First-principles data

TiWB2 (space group Amm2) was studied in r2SCAN, where its crystal density equals 10.28 g/cc, its formation energy ΔE_cp relative to the most competing phases equals 12 meV atom⁻¹, its atomization energy per atom equals 7.07 eV atom⁻¹ and its density of states at the Fermi level equals 0.18 per eV per atom.
Sc3PdGa3 (space group C2/m) was studied in r2SCAN, where its product λ⟨ω²⟩ of EPC constant and mean square phonon frequency in r2SCAN, with any SOC correction equals 104 meV² and its Allen–Dynes logarithmic average frequency equals 14.1 meV.
ordered ZnSiSb0.5As1.5 (space group C2, monoclinic) was studied in HSE06, where its magnetic moment per atom equals 0.00 μB/atom.
Within r2SCAN+rVV10, the (1 0 0) facet of hafnon (hafnium silicate) is found to have a VBM depth below vacuum of 7.81 eV.
Within isotropic Eliashberg theory in r2SCAN, rock-salt ScS (space group Fm-3m) is found to have a T_c obtained from the isotropic Eliashberg equations with the r²SCAN functional of 8.2 K. Measurements on it find a superconducting temperature of 4.8 K (by specific heat, on a polycrystal).
Within r2SCAN, Ca2Sn3O8 (space group C2/m) is found to have a B_0 of 122 GPa.
Within r2SCANh, NaAl5Ti2O12 (space group Pbam) is found to have an ion-clamped dielectric constant of 3.46, a lowest optical phonon frequency at Γ of 85 cm-1 and a top of the phonon spectrum at Γ with the LO–TO correction applied of 937 cm-1.
In5Se5Br (space group Pmn2_1, orthorhombic) was studied in r2SCAN, where its shear modulus G equals 16 GPa and its Young's modulus equals 42 GPa.